Simulation summary

[DFT-r2SCAN] Fe1 Pd1 Pt1 Ta1 (I-4m2), under biaxial strain of +2% in the (001) plane, other dimensions fixed: net magnetization = 0.54 μB per atom
[DFT-PBEsol] Ba1 Ni1 Pt2 (R-3m): average DOS within approximately ±0.2 eV of the Fermi level = 0.735 states/eV per atom, mean carrier speed at the Fermi energy = 4.350 10⁵ m/s, polycrystalline shear modulus in the Voigt-Reuss-Hill approximation = 32.86 GPa, Hill-averaged Young's modulus = 86.33 GPa, c11 = 216.3 GPa, c12 = 66.89 GPa
[DFT-r2SCAN] tungsten dinitride (P6_422): static dielectric constant = 21.9
[DFT-PBEsol] Au1 Hf2 W1 (Cmmm): average DOS within approximately ±0.4 eV of the Fermi level = 0.755 states/eV per atom, Γ-point frequency of the computational cell's topmost phonon branch = 169.0 cm^-1
[SevenNet-l3i5 (machine-learned potential)] ordered SrTe0.25Se0.75 (P4/mmm): formation enthalpy = -1.96 eV/atom
[HSE06+D3(BJ)] PtNO2F6 (Cmmm), at 6 GPa: net magnetization = 0.10 μB per atom
[DFT (LDA)] Ru2CuAl (P4mm): formation enthalpy = -0.17 eV/atom
[PET-MAD-S 1.6+D3(BJ) (machine-learned potential)] elemental bromine (P2_1/c) (remark: doubtful: it relaxed to a cell whose proportions differ from the given one's by over 8%): cell volume per atom = 32.1 Å3/atom; vs experiment: Br (Cmce): volume = 32.57 Å³/atom (123 K, diffraction)
[DFT (LDA)] Mg1 Rh2 W1 (P4/mmm), under biaxial strain of +4.5% in the (100) plane, other dimensions fixed: theoretical E_gap = 0.00 eV
[SevenNet-l3i5 (machine-learned potential)] CuNiGaAl (P4mm) (remark: doubtful: it relaxed to a cell whose proportions differ from the given one's by over 8%): cell volume per atom = 13.0 Å3/atom
[LC-ωPBE] O6 Sc1 Sr2 Ta1 (R-3): theoretical smallest valence-to-conduction band gap at the same k-point = 10.73 eV
[DFT-r2SCAN] ordered Cd0.25Zn0.75WO4 (P2): lowest zone-center optical phonon frequency (negative if imaginary) = 69.26 cm^-1, average ε∞ = 4.804, orientationally averaged refractive index in the long-wavelength limit = 2.192
[DFT-PBEsol] ordered Si0.5Ge0.3Sn0.2 (R3m): formation enthalpy = 0.09 eV/atom
[DFT-PBEsol] monoclinic yttrium(III) oxide (C2/m), uniaxially strained by +1.5% along [100]: E_strain = 1.230 meV atom⁻¹, σ_uniaxial (tensile > 0) = 1.966 GPa
[DFT-r2SCAN] Mn1 Ru3 V2 (P4/mmm) (remark: not the ground state): average DOS within approximately ±0.4 eV of the Fermi level = 0.674 states/eV per atom, spin polarization ratio near the Fermi energy = 20.81 %, largest on-site spin moment = 3.977 Bohr magnetons
[DFT-PBEsol] rhombohedral perovskite lanthanum aluminum oxide, +1.6% equibiaxial strain in (10-10): cell volume per atom = 11.0 Å3/atom; vs experiment: unstrained LaAlO3 (R-3c): volume = 10.85 Å³/atom (diffraction)